Computed values

OFR2 predicts that MgZrRu4 [F-43m] (+1% biaxial strain in the (001) plane) has a cell volume per atom of 15.9 Å³/atom.
optB86b-vdW gives La2NiZnB [P4/mmm] a cell volume per atom of 22.1 Å³/atom.
DFT (r2SCAN) predicts that Cu2ZrP2 [P-3m1] has a cell volume per atom of 15.4 Å³/atom.
HISS gives Sc6Co2Ni3Pt [I4mm] (remark: doubtful) a cell volume per atom of 16.8 Å³/atom.
DFT (r2SCAN) predicts that AlB2-type magnesium diboride [P6/mmm] (+3% uniaxial strain along [11-20]) has a cell volume per atom of 9.8 Å³/atom. Experimentally, unstrained MgB2 (P6/mmm) has a volume of 9.68 Å³/atom (diffraction).
SCC-DFTB (tight binding) gives bct silicon [I4/mmm] (-0.75% uniaxial strain along [001]) a cell volume per atom of 21.5 Å³/atom. Experimentally, unstrained Si (Fd-3m) has a volume of 20.02 Å³/atom (298 K, diffraction).
vdW-DF3-opt2 gives Ag2Ni3Sn2 [R-3m] a cell volume per atom of 15.7 Å³/atom.
DFT (r2SCAN) gives Sc2AlN3 [I4/mmm] a cell volume per atom of 10.5 Å³/atom.
DFT (r2SCAN) predicts that FeMn2CoAl2 [I4/mmm] has a cell volume per atom of 12.9 Å³/atom.
DFT (r2SCAN) predicts that ordered Mg0.5Zn0.5O [I4_1/amd] (-0.75% biaxial strain in the (001) plane) has a cell volume per atom of 9.4 Å³/atom.
DFT (r2SCAN) predicts that C40 tantalum digermanide (at 10 GPa) has a cell volume per atom of 15.2 Å³/atom. Experiment gives TaGe2 (P6222) at ambient pressure a volume of 15.79 Å³/atom (diffraction).
DFT (PBEsol) predicts that AlBN2 [R3m] (at 5 GPa) has a cell volume per atom of 8.0 Å³/atom.
PBEsol+SOC predicts that MgSn5 [P-62m] has a cell volume per atom of 25.4 Å³/atom.
PET-OMat-S (machine-learned potential) gives Zr2WSi2 [P4/mbm] a cell volume per atom of 17.1 Å³/atom.
optB86b-vdW gives wurtzite cadmium selenide [P6_3mc] a cell volume per atom of 29.0 Å³/atom. As measured, it has a volume of 28.05 Å³/atom (diffraction).
hybrid DFT (HSE06) gives In4AlNSb4 [R3m] a cell volume per atom of 30.0 Å³/atom.
hybrid DFT (HSE06) gives Cs2InScS4 [P-3m1] a cell volume per atom of 26.3 Å³/atom.
DFT (PBEsol) gives CaCu2SiO4 [I-42m] a cell volume per atom of 11.6 Å³/atom.
PET-OMat-S (machine-learned potential) gives ordered Hg0.25Zn0.75S [R3m] a cell volume per atom of 21.7 Å³/atom.
HSE06+D3(BJ) predicts that TiO2 [R3m] has a cell volume per atom of 10.8 Å³/atom. In experiments on TiO2 (P42/mnm), the volume is 10.39 Å³/atom (diffraction).
r²SCAN-L gives Sc4Se3S [Pm-3m] a cell volume per atom of 19.7 Å³/atom.
mBEEF predicts that MgH2CdO2Cl2 [P3m1] has a cell volume per atom of 14.7 Å³/atom.
DFT (r2SCAN) predicts that MgGd3O [Pm-3m] (remark: not the ground state) has a cell volume per atom of 23.4 Å³/atom.
WC predicts that NbNi2Al [P6_3/mmc] has a cell volume per atom of 13.3 Å³/atom.